{"formula": "monoclinic SnPtTe4", "sg": "P2/m", "xc": "DFT (LDA)", "computed band gap [eV]": 0.00}
{"formula": "tetragonal YAlN2", "sg": "P-4m2", "xc": "HSE06@PBE", "computed band gap [eV]": 1.99}
{"formula": "rhombohedral LiBiO3", "sg": "R-3c", "case": "under 7.5 GPa", "xc": "DFT (r2SCAN)", "computed band gap [eV]": 1.27, "lab value": "LiBiO3 (Pccn) at ambient pressure: optical gap = 1.8 eV (diffuse reflectance)"}
{"formula": "monoclinic TaNbN2", "sg": "Pc", "xc": "hybrid DFT (HSE06)", "computed band gap [eV]": 1.03}
{"formula": "B8 BaO", "case": "ε = -2.4% along [1-100], all other strain components zero", "xc": "HSE06@PBE", "computed band gap [eV]": 3.94, "lab value": "unstrained BaO (Fm-3m): band gap = 4.2 eV (single crystal)"}
{"formula": "rhombohedral Pb7S4Se3", "sg": "R-3m", "xc": "HSE03", "computed band gap [eV]": 0.59}
{"formula": "monoclinic Y2TaNbO8", "sg": "C2", "case": "uniaxial [010] strain of +3%", "xc": "mBJ", "computed band gap [eV]": 4.44}
{"formula": "orthorhombic CrSBr", "sg": "Pmmn", "xc": "WC", "computed band gap [eV]": 0.21, "lab value": "optical gap = 1.34 eV (295 K, exciton resonance from polarised reflectance)"}
{"formula": "SnGeN2", "sg": "I-42d", "xc": "AM05", "remark": "doubtful: so small a gap may close between the k-points", "computed band gap [eV]": 0.06}
{"formula": "orthorhombic Ga2InN3", "sg": "Immm", "xc": "HSE03", "computed band gap [eV]": 1.57}
{"formula": "Cs6OBr4", "sg": "R-3c", "xc": "DFT (PBEsol)", "computed band gap [eV]": 2.01}
{"formula": "Ga2AlAs2P", "sg": "I-4m2", "xc": "GW (G₀W₀@PBE)", "computed band gap [eV]": 1.90}
{"formula": "CdZn3Se2Te2", "sg": "Pm", "xc": "DFT (LDA)", "computed band gap [eV]": 0.56}
{"formula": "monoclinic TaVO5", "sg": "P21/m", "case": "+3% isotropic strain within the (010) plane", "xc": "hybrid DFT (HSE06)", "computed band gap [eV]": 3.13}
{"formula": "orthorhombic AlB3N4", "sg": "Pmm2", "case": "under 4 GPa", "xc": "hybrid DFT (HSE06)", "computed band gap [eV]": 3.66}
{"formula": "orthorhombic GeSe2", "sg": "Ibam", "xc": "vdW-DF-cx", "computed band gap [eV]": 0.52, "lab value": "GeSe2 (amorphous): optical gap = 2.2 eV (optical absorption)"}
{"formula": "rhombohedral GeBi2Te4", "sg": "R-3m", "case": "under 1.5 GPa", "xc": "hybrid DFT (HSE06)", "computed band gap [eV]": 0.76, "lab value": "GeBi2Te4 (R-3m) at ambient pressure: band gap = 0.2 eV"}
{"formula": "orthorhombic ZrMo7Si8", "sg": "Pmmm", "case": "constrained to the ZrTi7Si8 lattice", "xc": "DFT (PBEsol)", "computed band gap [eV]": 0.00}
{"formula": "trigonal GeBi3SbS7", "sg": "P3m1", "xc": "DFT (LDA)", "computed band gap [eV]": 0.23}
{"formula": "rock-salt TiN", "sg": "Fm-3m", "case": "+1.6% uniaxial strain along [111], other dimensions held", "xc": "DFT (PBE)", "computed band gap [eV]": 0.00, "lab value": "unstrained TiN (rock-salt (B1), Fm-3m): band gap = 0 eV (a metal, no gap)"}
{"formula": "tetragonal Cs2BaPbCl6", "sg": "P4/mmm", "case": "under 4 GPa", "xc": "HSE06@PBE", "computed band gap [eV]": 3.08}
{"formula": "hexagonal InGaSe2", "sg": "P-6m2", "case": "-1.6% isotropic strain within the (0001) plane", "xc": "HSE06@PBE", "computed band gap [eV]": 1.59}
{"formula": "TaSe2", "case": "free-standing 2D crystal, constrained to the VSe2 lattice", "xc": "DFT (PBEsol)", "computed band gap [eV]": 0.00}
{"formula": "SbVS4", "case": "sheet", "xc": "DFT (LDA)", "computed band gap [eV]": 0.00}